First-principles data

Crystal & Space group & Case & Theory & Remark & Result & experiment \\
\hline
Ga3AlN4 & P-43m & +1% uniaxial strain along [111], other dimensions held & PBEsol & without LO-TO splitting & highest Γ-point phonon frequency 685 1/cm & - \\
HfSe & P-6m2 & - & r2SCAN & - & frequency of the lowest Γ-point optical mode (negative values denote imaginary frequencies) 209.7 1/cm & - \\
Al$_5$CuNi$_3$Ir & P4mm & - & revTPSS & doubtful: it includes the strain energy of another functional's geometry & formation energy per atom -0.63 eV per atom & - \\
Al$_5$Nb$_3$ & Pmmm & biaxial ε$_∥$ = +0.75%, (001) plane & PBEsol & - & maximum first-shell Al–neighbour separation r$_{max}$ 3.015 Å; lattice strain perpendicular to the (001) planes -0.737 % & - \\
CrMoO$_6$ & Amm2 & - & rev-vdW-DF2 & - & formation energy per atom -1.86 eV per atom & - \\
Zn$_2$Mg$_5$O$_7$ & C2/m & uniaxially strained by +3% along [010] & PBEsol & - & mean atomic volume 9.6 Å³/atom & - \\
Hf5C2N3 & R-3m & - & SevenNet-l3i5 (machine-learned potential) & - & mean atomic volume 12.1 Å³/atom & - \\
GeS (germanium monosulfide) & - & sheet, biaxially strained in plane by -1.2% & PBE0@PBE & - & conduction band minimum below the vacuum level 2.83 eV & - \\
wurtzite indium(III) antimonide & - & - & PET-OMAD-S (machine-learned potential) & - & bulk modulus 45 GPa & InSb (F-43m): bulk modulus 46.5 GPa (300 K, from single-crystal elastic constants) \\
antifluorite lithia & - & +2% equibiaxial strain in (111), other strain components zero & PBE & - & calculated smallest valence-to-conduction band gap at the same k-point 4.586 eV & - \\
P$_2$Se$_3$ (diphosphorus triselenide) & P2$_1$/c & - & PBE+D3 & - & mean atomic volume 25.9 Å³/atom & - \\
ZrGe3O8 & P2/m & - & rigid-ion Morse (force field) & - & frequency of the lowest Γ-point optical mode (negative values denote imaginary frequencies) 143.8 1/cm & - \\
Si$_6$CGe$_5$ & P3m1 & biaxial ε$_∥$ = +3%, (0001) plane & r2SCAN & - & electronic density of states near the Fermi level (within about 0.4 eV) 0.065 states/eV per atom & - \\
spinel V$_3$O$_4$ & - & - & AM05 & - & electronic density of states near the Fermi level (within about 0.4 eV) 0.868 states/eV per atom; spin polarisation in the vicinity of the Fermi level 37.39 %; largest atomic spin magnetic moment 1.639 Bohr magnetons & - \\
In$_2$Zr$_3$Sr$_3$C$_2$ & P-4m2 & - & MACE-MPA-0 (machine-learned potential) & - & formation energy per atom -0.06 eV per atom & - \\
RbCsCl$_2$ & R-3m & - & PBE+D3 & - & mean atomic volume 41.9 Å³/atom & - \\
wurtzite cadmium selenide & - & - & PET-OMAD-S+D3(BJ) (machine-learned potential) & - & polycrystalline shear modulus in the Voigt-Reuss-Hill approximation 12.94 GPa; Young's modulus E in the Hill approximation 36.03 GPa; second-order elastic constant C$_{11}$ 73.34 GPa; second-order elastic constant C$_{12}$ 50.60 GPa; second-order elastic constant C$_{13}$ 42.32 GPa; second-order elastic constant C$_{33}$ 86.61 GPa & shear modulus 15.3 GPa, Young's modulus 42 GPa, C11 74.1 GPa (hexagonal, single crystal, constant electric field), C12 46.1 GPa, C13 39.26 GPa (single crystal, 298 K), C33 84.5 GPa (at room temperature, on a single crystal) \\
Ni$_2$AsSb & Cm & - & revPBE & - & electronic density of states near the Fermi level (within about 0.4 eV) 0.505 states/eV per atom & - \\
Al$_2$GaInO$_6$ & R3 & uniaxially strained by +2% along [0001] & r2SCAN & - & average transverse strain -0.402 % & - \\
RuLaSr$_2$O$_6$ & R-3 & - & LDA & - & net magnetization 0.30 μB/atom & - \\
α-silver orthovanadate & - & - & mBJ & - & calculated band gap 1.97 eV & - \\
rock-salt barium sulphide & - & - & PW91 & - & mean atomic volume 33.3 Å³/atom & volume 32.58 Å³/atom (diffraction) \\
Al$_2$GaP$_3$ & P3m1 & - & GFN1-xTB (tight binding) & - & bulk modulus 67 GPa & - \\
YAlO$_3$ (yttrium orthoaluminate) & R32 & uniaxially strained by -3% along [0001] & LDA & - & calculated band gap 3.85 eV & - \\
NaLaTi2O6 & I-42m & - & PBE & doubtful & hole eff. mass (directional harmonic avg.) 1.994 m_e & - \\
SnCSi & P3m1 & - & PBE & - & electronic density of states near the Fermi level (within about 0.4 eV) 0.277 states/eV per atom & - \\
In$_2$PN & P-4m2 & - & PBE0 & - & calculated smallest valence-to-conduction band gap at the same k-point 0.638 eV & - \\
Ge$_2$C & I-4m2 & - & vdW-DF-cx & doubtful & electronic density of states near the Fermi level (within about 0.2 eV) 0.031 states/eV per atom & - \\
AuIn$_3$ & Fm-3m & - & LDA & - & mean atomic volume 22.1 Å³/atom & - \\
SbTaBr8 & P2/m & - & optB88-vdW & - & formation energy per atom -1.13 eV per atom & - \\
AlInPAs & Pmm2 & biaxial ε$_∥$ = +1.5%, (001) plane & HSE06@PBE & - & calculated smallest valence-to-conduction band gap at the same k-point 1.780 eV & - \\
Co$_5$Ru$_3$ & Pmm2 & biaxial ε$_∥$ = -1.5%, (010) plane & LDA & - & mean atomic volume 10.8 Å³/atom & - \\